Calculated properties

[vdW-DF-cx] sodium hexachloropalladate(IV) (R-3): average volume per atom = 23.0 Å3/atom
[PET-OMAD-S (machine-learned potential)] Pt-Al compound Pt7Al (Fm-3m): average volume per atom = 14.8 Å3/atom
[DFT-PBEsol] magnesium indium oxide (Cmce): average volume per atom = 12.3 Å3/atom
[optB88-vdW] 1T-hafnium disulfide (P-3m1): average volume per atom = 22.3 Å3/atom
[r2SCAN+D3(BJ)] C6H4BClF3NO2 (C2/c): average volume per atom = 11.6 Å3/atom; vs lab value: volume = 12.17 Å³/atom (120 K, diffraction)
[GAM] copper thiophosphate (P-43m): average volume per atom = 18.4 Å3/atom; vs lab value: Cu3PS4 (Pmn21): volume = 17.52 Å³/atom (diffraction)
[SevenNet-0 (machine-learned potential)] Ti-Ag-Ga compound TiAgGa (P63/mmc), +1.5% (0001) biaxial strain: average volume per atom = 17.1 Å3/atom
[DFT-r2SCAN] hafnium silicon selenide (P4/nmm): average volume per atom = 18.1 Å3/atom; vs lab value: volume = 18.27 Å³/atom (diffraction)
[PET-OMat-S (machine-learned potential)] Mn-Fe-Ga compound MnFe3Ga4 (R3): average volume per atom = 13.5 Å3/atom
[DFT-PBEsol] Ti2Co4CuRh (P4/mmm), at 10 GPa: average volume per atom = 11.2 Å3/atom
[rev-vdW-DF2] zirconium tin sulfide (ZrSnS4) (Imm2): average volume per atom = 23.4 Å3/atom
[DFT-r2SCAN] U-Ni-Al compound U2Ni3Al (P63/mmc), uniaxially strained by +1.6% along [11-20] (remark: doubtful): average volume per atom = 15.2 Å3/atom
[DFT-PBEsol] Cu-Ni compound Cu5Ni4 (I4/mmm): average volume per atom = 10.9 Å3/atom
[HSE06+D3] C5FeO5 (C2/c): average volume per atom = 15.9 Å3/atom; vs lab value: volume = 16.01 Å³/atom (diffraction)
[rev-vdW-DF2] Sc6S2Se2Te5 (C2/m), at p = 0.5 GPa: average volume per atom = 26.4 Å3/atom
[MACE-MPA-0 (machine-learned potential)] Nb-Mo-Pd compound Nb6MoPd (I4/mmm), -1.5% (110) biaxial strain: average volume per atom = 17.2 Å3/atom